{"compound": "SrCaPd2Si2", "space_group": "P4mm", "method": "GGA-PBEsol", "density [g cm⁻³]": 5.195, "average nearest-neighbour interatomic distance [Å]": 2.693, "lattice parameter a [Å]": 4.283, "lattice parameter c [Å]": 6.911, "mean distance between the palladium site and the 4 closest atoms [Å]": 2.476}
{"compound": "Ga4AlN4Sb", "space_group": "Imm2", "method": "r²SCAN", "density [g cm⁻³]": 5.943, "average nearest-neighbour interatomic distance [Å]": 2.025, "lattice parameter a [Å]": 3.172, "lattice constant b [Å]": 17.70, "lattice parameter c [Å]": 4.813, "mean separation ⟨d⟩ between nitrogen and its 4 closest neighbors [Å]": 1.976}
{"compound": "MnRhPtSn", "space_group": "F-43m", "method": "r²SCAN", "density [g cm⁻³]": 12.32, "average nearest-neighbour interatomic distance [Å]": 2.743, "lattice parameter a [Å]": 6.335, "mean distance between the tin site and the 8 closest atoms [Å]": 2.743}
{"compound": "ScAu2Al", "space_group": "Fm-3m", "method": "r²SCAN", "density [g cm⁻³]": 11.02, "average nearest-neighbour interatomic distance [Å]": 2.836, "lattice parameter a [Å]": 6.549, "mean distance between the scandium site and the 8 closest atoms [Å]": 2.836, "expt.": "a = 6.53 Å"}
{"compound": "GaTe", "space_group": "R3m", "method": "r2SCAN+D3(BJ)", "density [g cm⁻³]": 5.402, "average nearest-neighbour interatomic distance [Å]": 2.545, "lattice parameter a [Å]": 4.070, "lattice parameter c [Å]": 25.37, "mean distance between the tellurium site and the 3 closest atoms [Å]": 2.665, "expt.": "GaTe (monoclinic, C2/m): density 5.44 g/cm³"}
{"compound": "LuPd2Ag", "space_group": "P4/mmm", "method": "r²SCAN", "density [g cm⁻³]": 11.94, "average nearest-neighbour interatomic distance [Å]": 2.863, "lattice parameter a [Å]": 4.223, "lattice parameter c [Å]": 3.867, "mean distance between the lutetium site and the 12 closest atoms [Å]": 2.904}
{"compound": "Sc2AgP2O", "space_group": "C2/m", "method": "r²SCAN", "density [g cm⁻³]": 4.684, "average nearest-neighbour interatomic distance [Å]": 2.228, "lattice parameter a [Å]": 14.23, "lattice constant b [Å]": 3.857, "lattice parameter c [Å]": 9.786, "β (conventional cell) [°]": 133.3}
{"compound": "Ti4GeC2Sb", "space_group": "P-6m2", "method": "r²SCAN", "density [g cm⁻³]": 6.033, "average nearest-neighbour interatomic distance [Å]": 2.309, "lattice parameter a [Å]": 3.163, "lattice parameter c [Å]": 13.02, "mean distance between the titanium site and the 3 closest atoms [Å]": 2.143}
{"compound": "Cu2CdO4", "space_group": "I41/amd", "method": "r²SCAN", "density [g cm⁻³]": 5.880, "average nearest-neighbour interatomic distance [Å]": 1.878, "lattice parameter a [Å]": 5.452, "lattice parameter c [Å]": 11.53, "mean distance between the cadmium site and the 4 closest atoms [Å]": 2.180}
{"compound": "Sr2LaRuO6", "space_group": "R-3", "method": "HSE", "remark": "not the ground state", "density [g cm⁻³]": 5.790, "average nearest-neighbour interatomic distance [Å]": 2.104, "lattice parameter a [Å]": 6.004, "lattice parameter c [Å]": 14.09, "mean separation ⟨d⟩ between strontium and its 9 closest neighbors [Å]": 2.816}
{"compound": "Sc3In2N5", "space_group": "Immm", "method": "GGA-PBEsol", "density [g cm⁻³]": 6.169, "average nearest-neighbour interatomic distance [Å]": 2.242, "lattice parameter a [Å]": 3.224, "lattice constant b [Å]": 4.544, "lattice parameter c [Å]": 15.97, "mean distance between the indium site and the 6 closest atoms [Å]": 2.301}
{"compound": "Sn5Pb4Si3", "space_group": "P3m1", "method": "r²SCAN", "density [g cm⁻³]": 6.304, "average nearest-neighbour interatomic distance [Å]": 2.718, "lattice parameter a [Å]": 4.510, "lattice parameter c [Å]": 22.53, "mean distance between the lead site and the 4 closest atoms [Å]": 2.824}
{"compound": "ThCr2Si2-type SrCo2Si2", "space_group": "I4/mmm", "method": "r²SCAN", "density [g cm⁻³]": 5.251, "average nearest-neighbour interatomic distance [Å]": 2.432, "lattice parameter a [Å]": 3.904, "lattice parameter c [Å]": 10.86, "mean distance between the cobalt site and the 4 closest atoms [Å]": 2.241, "expt.": "a = 3.974 Å (powder X-ray diffraction)"}
{"compound": "Pt3Zn", "space_group": "Cmmm", "method": "r²SCAN", "density [g cm⁻³]": 18.25, "average nearest-neighbour interatomic distance [Å]": 2.736, "lattice parameter a [Å]": 5.605, "lattice constant b [Å]": 7.556, "lattice parameter c [Å]": 2.796, "mean distance between the zinc site and the 12 closest atoms [Å]": 2.757}
{"compound": "Rb2InAlS4", "space_group": "P2/m", "method": "r²SCAN", "density [g cm⁻³]": 3.880, "average nearest-neighbour interatomic distance [Å]": 2.708, "lattice parameter a [Å]": 6.576, "lattice constant b [Å]": 3.790, "lattice parameter c [Å]": 7.879, "β (conventional cell) [°]": 106.0}
{"compound": "TlCu3SeS", "space_group": "C2/m", "method": "r²SCAN", "density [g cm⁻³]": 7.397, "average nearest-neighbour interatomic distance [Å]": 2.460, "lattice parameter a [Å]": 14.41, "lattice constant b [Å]": 3.869, "lattice parameter c [Å]": 8.714, "β (conventional cell) [°]": 110.7}
{"compound": "Sc6Co3InGa2", "space_group": "Cmmm", "method": "GGA-PBEsol", "density [g cm⁻³]": 5.681, "average nearest-neighbour interatomic distance [Å]": 2.735, "lattice parameter a [Å]": 4.473, "lattice constant b [Å]": 13.42, "lattice parameter c [Å]": 6.823, "mean separation ⟨d⟩ between indium and its 12 closest neighbors [Å]": 3.027}
{"compound": "GaAl2BP4", "space_group": "R3m", "method": "r²SCAN", "density [g cm⁻³]": 2.931, "average nearest-neighbour interatomic distance [Å]": 2.215, "lattice parameter a [Å]": 3.716, "lattice parameter c [Å]": 36.72, "average first-shell bond length around the P site [Å]": 2.278}
{"compound": "Cs2TeF4Br2", "space_group": "I4/mmm", "method": "r²SCAN", "density [g cm⁻³]": 3.663, "average nearest-neighbour interatomic distance [Å]": 2.429, "lattice parameter a [Å]": 7.675, "lattice parameter c [Å]": 9.686, "mean separation ⟨d⟩ between cesium and its 4 closest neighbors [Å]": 3.003}
{"compound": "Ni3Se5O", "space_group": "R3", "method": "rVV10", "density [g cm⁻³]": 6.149, "average nearest-neighbour interatomic distance [Å]": 2.231, "lattice parameter a [Å]": 6.020, "lattice parameter c [Å]": 15.15, "mean separation ⟨d⟩ between oxygen and its 3 closest neighbors [Å]": 2.011, "mean separation ⟨d⟩ between selenium and its 3 closest neighbors [Å]": 2.421}
{"compound": "Hg2Zn4SeTe5", "space_group": "P3m1", "method": "r²SCAN", "density [g cm⁻³]": 6.414, "average nearest-neighbour interatomic distance [Å]": 2.646, "lattice parameter a [Å]": 4.372, "lattice parameter c [Å]": 21.57, "mean distance between the mercury site and the 4 closest atoms [Å]": 2.790}
{"compound": "MoW3N8", "space_group": "P-6m2", "method": "r²SCAN", "density [g cm⁻³]": 11.06, "average nearest-neighbour interatomic distance [Å]": 1.636, "lattice parameter a [Å]": 5.819, "lattice parameter c [Å]": 3.888, "mean separation ⟨d⟩ between molybdenum and its 6 closest neighbors [Å]": 2.098, "mean separation ⟨d⟩ between tungsten and its 6 closest neighbors [Å]": 2.083}
{"compound": "Al2PSbO8", "space_group": "Cmmm", "method": "HSE", "density [g cm⁻³]": 5.134, "average nearest-neighbour interatomic distance [Å]": 1.789, "lattice parameter a [Å]": 6.049, "lattice constant b [Å]": 6.283, "lattice parameter c [Å]": 5.696, "mean distance between the phosphorus site and the 6 closest atoms [Å]": 1.724}
{"compound": "CdAs2PbO6", "space_group": "R3", "method": "r²SCAN", "density [g cm⁻³]": 5.554, "average nearest-neighbour interatomic distance [Å]": 1.869, "lattice parameter a [Å]": 5.909, "lattice parameter c [Å]": 16.77, "mean distance between the arsenic site and the 6 closest atoms [Å]": 2.486}
{"compound": "InAl4N5", "space_group": "I-4m2", "method": "r²SCAN", "density [g cm⁻³]": 4.289, "average nearest-neighbour interatomic distance [Å]": 1.924, "lattice parameter a [Å]": 3.172, "lattice parameter c [Å]": 22.53, "mean distance between the nitrogen site and the 4 closest atoms [Å]": 1.949}
{"compound": "HfTiTa6Si4", "space_group": "Amm2", "method": "r²SCAN", "density [g cm⁻³]": 12.18, "average nearest-neighbour interatomic distance [Å]": 2.594, "lattice parameter a [Å]": 5.056, "lattice constant b [Å]": 8.808, "lattice parameter c [Å]": 8.721, "mean separation ⟨d⟩ between hafnium and its 15 closest neighbors [Å]": 3.040}
{"compound": "Mg2CdN2", "space_group": "C2/m", "method": "r²SCAN", "density [g cm⁻³]": 4.326, "average nearest-neighbour interatomic distance [Å]": 2.076, "lattice parameter a [Å]": 11.39, "lattice constant b [Å]": 3.865, "lattice parameter c [Å]": 7.657, "β (conventional cell) [°]": 120.5}
{"compound": "CsAuCaTe2", "space_group": "Cmme", "method": "HSE", "density [g cm⁻³]": 5.019, "average nearest-neighbour interatomic distance [Å]": 2.946, "lattice parameter a [Å]": 7.899, "lattice constant b [Å]": 17.01, "lattice parameter c [Å]": 6.158, "mean distance between the calcium site and the 4 closest atoms [Å]": 3.106}
{"compound": "CsRbCa2Sb2", "space_group": "P4mm", "method": "r²SCAN", "density [g cm⁻³]": 3.516, "average nearest-neighbour interatomic distance [Å]": 3.405, "lattice parameter a [Å]": 5.432, "lattice parameter c [Å]": 8.677, "mean distance between the antimony site and the 4 closest atoms [Å]": 3.176}
{"compound": "BiSBr", "space_group": "P63mc", "method": "r2SCAN+D3(BJ)", "density [g cm⁻³]": 5.944, "average nearest-neighbour interatomic distance [Å]": 2.832, "lattice parameter a [Å]": 4.055, "lattice parameter c [Å]": 12.59, "mean distance between the sulfur site and the 3 closest atoms [Å]": 2.725, "expt.": "BiSBr (Pnma): density 6.83 g/cm³ (298 K, X-ray)"}
{"compound": "PdSnSeS2", "space_group": "C2/m", "method": "r2SCAN+rVV10", "density [g cm⁻³]": 5.013, "average nearest-neighbour interatomic distance [Å]": 2.397, "lattice parameter a [Å]": 14.87, "lattice constant b [Å]": 3.644, "lattice parameter c [Å]": 9.530, "β (conventional cell) [°]": 109.1}
{"compound": "Sr2CoAuC", "space_group": "P4/mmm", "method": "r²SCAN", "density [g cm⁻³]": 6.811, "average nearest-neighbour interatomic distance [Å]": 2.472, "lattice parameter a [Å]": 5.470, "lattice parameter c [Å]": 3.610, "mean distance between the carbon site and the 2 closest atoms [Å]": 1.805}